Computed values

Crystal  Space group  System  experiment  Theory  Remark  Result
hexagonal Fe₃RuY₂  P6₃/mmc, No. 194  Zr dopant on an Y site, with 8.33% zirconium  -  r2SCAN  -  D(E) averaged from about 0.4 eV below to about 0.4 eV above E_F 0.687 states/eV per atom; spin polarization near E_F -42.25 %; net magnetic moment of the simulation cell (spin only) 40.39 μB; maximum local spin moment 2.787 μB
Cd3Zn2Se2Te3  Imm2  (010) surface, 8.7 Å film  -  HSE06  -  E_surf 0.25 J/m²
tetragonal Al₆VNb  P4/mmm, No. 123  neutral Al vacancy (next to 8 Al and 4 V), 32 atoms per supercell  -  HSE06  -  D(E) averaged from about 0.4 eV below to about 0.4 eV above E_F 0.319 states/eV per atom
ZrCuGaGe  P4/nmm  neutral H interstitial, 32-atom cell, from the pure elements  -  r2SCAN  -  defect formation energy 0.23 eV
monoclinic ordered Sn₀.₅Ge₀.₂₅Si₀.₂₅ (010) surface  Pm, No. 6  H-capped slab of thickness 14.8 Å  -  HSE06  doubtful: it includes the strain energy of another functional's geometry  surface energy γ relative to the bulk crystal and gas-phase H₂ 0.214 J/m²
TiO  P-62m  -  a = 4.994, c = 2.877 Å (single crystal, X-ray diffraction)  PBEsol  -  lattice constant a 4.957 Å; unit-cell edge length c 2.838 Å
tetragonal InAgS₂  -  -  band gap = 1.9 eV (chalcopyrite, direct, at unspecified low temperature, electroreflectance)  M11  -  theoretical max. energy gap near E_F 6.080 eV; theoretical E_gap (HOMO-LUMO) 6.080 eV
orthorhombic Co₆Hf₃B₃Si₂Ge  Fmm2, No. 42  -  -  r2SCAN  -  volume per atom 11.7 Å3/atom